Q: What does SevenNet-0 (machine-learned potential) give for Ag7Al (Fmmm)?
A: The V/N is 17.7 Å³ per atom.

Q: What does r2SCAN meta-GGA give for Al4B3P3As4 (R3m) ([0001] axis strained uniaxially by +0.75%)?
A: The V/N is 18.1 Å³ per atom.

Q: What does DFT (PBEsol) give for ZnIn2SnP4 (Pmm2)?
A: The V/N is 23.9 Å³ per atom.

Q: What does r2SCAN meta-GGA give for Na3LaAs2 (P-3m1)?
A: The V/N is 23.9 Å³ per atom.

Q: What does DFT-LDA give for Tl5Sn3 (P4/mmm)?
A: The V/N is 27.0 Å³ per atom.

Task: estimate the vdW-DF3-opt2 result for Li2GeSe3 (Cm).
Answer: V/N 23.6 Å³ per atom

Q: What does PET-OMat-S (machine-learned potential) give for Mg3GeS2Se2 (Cmmm)?
A: The V/N is 20.1 Å³ per atom.

When C6H6BFO2 (P21/c) is measured, the volume is 10.13 Å³/atom (294 K, diffraction).
Task: estimate the r²SCAN+D3(BJ) result for C6H6BFO2 (P2_1/c).
Answer: V/N 9.3 Å³ per atom

Task: estimate the PET-OMat-S (machine-learned potential) result for AgHgInTe3 (Cc).
Answer: V/N 35.8 Å³ per atom

Task: estimate the PET-OMat-S (machine-learned potential) result for LaRuCoSi2 (I-4m2).
Answer: V/N 17.1 Å³ per atom

Q: What does r2SCAN meta-GGA give for CuTiNS (R-3m) (at 16 GPa)?
A: The V/N is 11.7 Å³ per atom.

Q: What does r2SCAN meta-GGA give for IrRh6Cd (P4/mmm)?
A: The V/N is 14.4 Å³ per atom.